First-principles data

1. In₂Ga₂P₃Bi (Cm), (010) surface plane, 4.1 Å thin film: LDA ionization energy 5.26 eV
2. KCl (muriate of potash), (110)-cut slab, t ≈ 8 Å, outermost K atoms replaced with Rb: PBE+D3(BJ) ionization energy 5.01 eV
3. Ga₃AlN₄ (P3m1), (112̄0) surface plane, 6.3 Å thin film: HSE06@PBE ionization energy 6.75 eV
4. wurtzite ZnO (P63mc), (10-10) surface, 11.2 Å film: LDA+U ionization energy 6.60 eV; vs experiment: ionisation energy = 7.82 eV ((10-10) face)
5. MgCd3Se2Te2 (P3m1), (11-20) surface, 4.5 Å film: PBE ionization energy 5.79 eV
6. Ga₂NAs (R3m), (112̄0) surface plane, 5.4 Å thin film: PBE ionization energy 4.92 eV
7. Al5P2As3 (R3m), (11-20) surface, 6.0 Å film: AM05 ionization energy 5.25 eV
8. In₂SeS (P6₃mc), atomically thin sheet, 1-layer slab: LDA (remark: doubtful) ionization energy 6.45 eV
9. AlCl₃ (aluminum trichloride) (C2/m), atomically thin sheet, 2 layers thick: PBE+D3(BJ) ionization energy 7.83 eV
10. AuBr, S substituting for Br in a sheet, 1 in 18: HSE06 ionization energy 5.73 eV
11. MoSeTe, sheet: r²SCAN (remark: doubtful) ionization energy 5.15 eV
12. α-aluminium oxide (R3̄c), (0001) surface plane, 8.7 Å thin film: WC ionization energy 6.79 eV